Computed values

At the r2SCAN meta-GGA level, RbKAu2SeS (Amm2) shows an average volume per atom of 30.4 Å3/atom.

At the PET-MAD-S 1.6 (machine-learned potential) level, MgSn5 (P-62m, no. 189) (uniaxial strain ε = +1.5% along [0001]) shows an average volume per atom of 26.1 Å3/atom.

According to DFT (PBEsol), Pb2TiZrO6 (P4mm, no. 99) has an average volume per atom of 13.4 Å3/atom.

At the HSE12s level, Nb2CuSn (P4/mmm, no. 123) shows an average volume per atom of 17.1 Å3/atom.

At the rVV10 level, NbW3S8 (R-3m, no. 166) shows an average volume per atom of 19.0 Å3/atom.

At the DFT (PBEsol) level, ScBiO3 (Cc) shows an average volume per atom of 13.5 Å3/atom. When ScBiO3 (C2) is measured, the volume is 13.73 Å³/atom (diffraction).

At the PET-MAD-S 1.6 (machine-learned potential) level, Sc2RhPd (Fm-3m) shows an average volume per atom of 17.2 Å3/atom.

According to PET-MAD-S 1.6+D3(BJ) (machine-learned potential), FrBrCl (C2/m, no. 12) (pressurized to 4 GPa) has an average volume per atom of 34.0 Å3/atom.

At the r²SCAN+rVV10 level, V4ReMo3 (Fmmm) shows an average volume per atom of 14.2 Å3/atom.

According to DFT-LDA, L12 PtPd3 has an average volume per atom of 14.3 Å3/atom.

At the PET-OMat-S (machine-learned potential) level, TiNbRu3Ga (Amm2, no. 38) (uniaxial strain ε = +3% along [001]) shows an average volume per atom of 15.1 Å3/atom.

At the HSE06 hybrid DFT level, SnTe (Pnma, no. 62) shows an average volume per atom of 32.0 Å3/atom. In the lab, SnTe (Fm-3m) shows a volume of 31.11 Å³/atom (diffraction).